First-principles data

compound  space group  case  measured  functional  remark  result
B4 magnesium sulphide  -  point defect V(Mg)^{0}, periodic cell with 36 atoms  -  DFT-LDA  -  theoretical largest energy gap near the Fermi level 2.830 eV; theoretical HOMO-LUMO gap 0.000 eV
InGa3Se4  Cm, #8  ultrathin sheet, layer count 1  -  HSE06@PBE  -  theoretical bandgap 2.58 eV
Al4As3Sb  P3m1, #156  -  -  DFT (PBEsol)  -  lattice parameter a 4.088 angstrom; c lattice constant 13.47 angstrom
(11-20) BiPd surface  P6_3/mmc, #194  8.6 Å thick  -  DFT (PBE)  -  mean nearest-neighbour (NN) spacing 2.792 angstrom; distance between the top and bottom atomic planes of the slab 6.486 angstrom; minimum interatomic distance 2.765 angstrom
(0 1 0) TaNbP2 surface  Pc, #7  4.7 Å thick  -  optB88-vdW  doubtful: it includes the strain energy of another functional's geometry  E_surf 2.17 J m-2
2H graphite (carbon)  -  ultrathin sheet, 4-layer  C (graphene monolayer, P63/mmc): work function = 4.65 eV (monolayer, ultraviolet photoemission spectroscopy)  DFT-LDA  doubtful  vacuum work function 4.54 eV
Ti3TaSi8  Cm, #8  -  -  DFT (PBEsol)  -  lattice parameter a 7.036 angstrom; lattice parameter b 7.157 angstrom; c lattice constant 6.945 angstrom
GaAl5P3As3  P1  Sb substituting for As (site 2 of 3), 1 in 6  -  HSE06@PBE  -  theoretical largest energy gap near the Fermi level 1.770 eV; theoretical HOMO-LUMO gap 1.770 eV
(0 1 0) WMoGe2Si2 surface  Amm2, #38  4.6 Å thick  -  DFT (PBE)  -  vacuum work function 4.44 eV
(1 0 0) CdZnO2 surface  Pmn2_1, #31  8.5 Å thick  -  HSE06@PBE  -  EA 4.90 eV
(1 1 0) MoB-type tungsten monoboride surface  -  4.4 Å thick  -  DFT (r2SCAN)  doubtful: it includes the strain energy of another functional's geometry  E_surf 2.54 J m-2
Hf2GeN2O3  Cmc21  -  -  r²SCAN+rVV10  -  electron effective mass m* 1.07 m_e
Cs4SnGeICl11  Cm, #8  -  -  DFT (PBEsol)  -  electron effective mass m* 0.53 m_e
(1 0 0) alpha-LiSiNO surface  -  7.8 Å thick  -  HSE06@PBE  -  EA 2.00 eV
(1 0 0) CsZr2As2 surface  I4/mmm, #139  4.5 Å thick  -  DFT (PBE)  -  DOS near EF (about ±0.2 eV) 1.246 states/eV per atom
BaPbN2C2S2Cl2  Pm, #6  -  -  hybrid DFT (HSE06)  -  theoretical bandgap 3.82 eV